Simulation summary

DFT (PBE) run on orthorhombic PdNiGeSi (Pmn2₁) finished: enthalpy of formation = -0.41 eV per atom
DFT (PBE) run on rhombohedral MoAl₅ (R3̄c) finished: average DOS within approximately ±0.4 eV of the Fermi level = 0.249 states/eV per atom
PET-OMat-S (machine-learned potential) run on monoclinic Ga₂Al₄As₂PSb₃ (Pm) finished: V/N = 26.3 Å^3/atom
DFT (LDA) run on W (Im-3m) finished: average DOS within approximately ±0.2 eV of the Fermi level = 0.455 states/eV per atom, mean Fermi speed = 8.517 10⁵ m/s
SevenNet-l3i5 (machine-learned potential) run on cubic BaSrMgTeO₆ (F4̄3m), neutral V_Te center, relative to the pure elements, supercell of 40 atoms finished: E_form = 12.73 eV
MACE-MPA-0 (machine-learned potential) run on trigonal CoCu (P3̄m1) finished: bulk modulus = 159 GPa
mBJ run on cubic ordered CaZr₀.₅Ti₀.₅O₃ (Fm3̄m) finished: calculated band gap = 3.53 eV
hybrid DFT (HSE06) run on trigonal ordered InAs₀.₅Sb₀.₅ (P3m1), (112̄0) surface plane, 9.0-Å-thick slab finished: ionization energy = 5.26 eV
SCAN run on wurtzite cadmium telluride (P6₃mc), (112̄0) surface plane, 11.5-Å-thick slab finished: calculated band gap = 1.74 eV [experiment: CdTe (P63mc): band gap = 1.47 eV (film, UV-Vis absorption)]
DFT (PBE) run on rhombohedral ordered Sc₀.₅Al₀.₅N (R3̄m), Pb_Sc center, +2% (0001) biaxial strain ({111} of the parent cubic lattice), 1 out of 8 replaced (remark: doubtful: it includes the strain energy of another functional's geometry) finished: energy of substitution = 8.30 eV
MACE-MPA-0 (machine-learned potential) run on TaNbN2 (Cm), neutral Nb vacancy (6-fold site), 24-atom cell, from the pure elements finished: E_form = 2.79 eV
DFT (PBE) run on orthorhombic RhCo₂Ni (Pmm2), Ru_Co center (next to 6 Co, 2 Ni and 4 Rh), x_Ru = 6.25% finished: a = 2.601 Å, b-axis lattice constant = 4.130 Å, unit-cell edge length c = 4.470 Å, ⟨dNN⟩ (dopant site, 12-fold coordination) = 2.590 Å, volume change per atom = 0.935 %
DFT (PBE) run on trigonal HfNbAlC (P3̄m1), neutral V_Al center, calculated in a cell of 32 atoms finished: average DOS within approximately ±0.4 eV of the Fermi level = 0.455 states/eV per atom
PBE+D3(BJ) run on 4Hb-tantalum diselenide, freestanding sheet, thickness 1 layer finished: cleavage energy Ecl = 0.69 J/m2
SevenNet-l3i5 (machine-learned potential) run on cubic ordered Hf₀.₂₅Ti₀.₇₅N (Pm3̄m), neutral V_Ti center, relative to the pure elements, supercell of 32 atoms finished: E_form = 2.99 eV
optB88-vdW run on B2 ruthenium monosilicide, (110) surface plane, 6.1-Å-thick slab finished: average DOS within approximately ±0.2 eV of the Fermi level = 0.508 states/eV per atom
DFT (LDA) run on rhombohedral Ti₂CN (R3̄m) finished: average DOS within approximately ±0.4 eV of the Fermi level = 0.309 states/eV per atom
DFT (PBE) run on ZrO2 (P42/nmc), (100) surface, 5.4 Å film finished: ionization energy = 4.95 eV
DFT (PBE) run on monoclinic KAg₃Se₂ (C2/m) finished: V/N = 24.9 Å^3/atom [experiment: volume = 23.98 Å³/atom (diffraction)]
DFT (PBEsol) run on tetragonal CoAgAl₂ (P4/mmm) finished: enthalpy of formation = -0.34 eV per atom
PBEsol+D3(BJ) run on tetragonal RbZn₄As₃ (P4/mmm), neutral V_Rb center, relative to the pure elements, supercell of 32 atoms (remark: doubtful: it includes the strain energy of another functional's geometry) finished: E_form = 3.03 eV
DFT (PBE) run on Hf2Ag (I4/mmm), (100) surface, 4.8 Å film finished: average DOS within approximately ±0.2 eV of the Fermi level = 1.246 states/eV per atom
DFT (PBEsol) run on orthorhombic Ti₂N₂O (Cmc2₁), (110) surface plane, 20.5-Å-thick slab finished: mean nearest-neighbour distance = 1.833 Å, geometric slab thickness excluding atomic radii = 18.66 Å, minimum atomic pair distance r_min = 1.758 Å
DFT (PBEsol) run on cubic zinc sulphide, (110) surface plane, 11.4-Å-thick slab finished: conduction band minimum below the vacuum level = 3.68 eV [experiment: electron affinity = 3.8 eV ((110) face, photoemission ionisation energy minus band gap)]
DFT (r2SCAN) run on Sn2Si2SSe7 (P1) (remark: doubtful) finished: harmonic mean of the directional hole effective masses = 0.739 m_e
PET-OMat-S (machine-learned potential) run on Hf4Zr3IrSi8 (Pm) finished: ΘD (elastic) = 377.7 K
rev-vdW-DF2 run on NiO (Fm-3m), (110) surface, 8.6 Å film (remark: doubtful: it includes the strain energy of another functional's geometry) finished: γ_surf = 1.04 J/m2
DFT (PBE) run on orthorhombic ordered Mg₀.₂₅Zn₀.₇₅O (I222), N_O center, biaxial ε∥ = -1.5% on (100), doping level 1/16 finished: total magnetic moment per cell = 1 μ_B, maximum atom-resolved spin moment = 0.415 μ_B
DFT (PBE) run on orthorhombic CuNi₃Sn₂ (Immm) finished: enthalpy of formation = -0.12 eV per atom
WC run on cubic strontium fluoride, (111) surface plane, 10.0-Å-thick slab finished: calculated minimum vertical band gap = 6.668 eV
r2SCAN+rVV10 run on BiVO4 (P4/nbm), (100) surface, 8.4 Å film finished: ionization energy = 7.17 eV
DFT (r2SCAN) run on K2Te (Fm-3m), (111) surface, 9.5 Å film finished: ionization energy = 3.64 eV